Computed values

| Compound | Symmetry | Case | experimental value | Theory | Result |
|---|---|---|---|---|---|
| AlB2-type titanium diboride | P6/mmm | +2.4% axial strain along [1-100] at fixed cross-section | - | PBEsol | N(E) within ~0.2 eV of EF 0.124 states/eV per atom; direction-averaged ωp 3.428 eV; orientationally averaged ρλ figure of merit 24.52 10⁻¹⁶ Ω m²; elastic strain energy 9.762 meV per atom; uniaxial stress σ (positive in tension) 15.21 GPa |
| face-centered cubic strontium | - | - | volume 56.32 Å³/atom (diffraction) | r2SCAN | V/N 56.8 Å³/atom |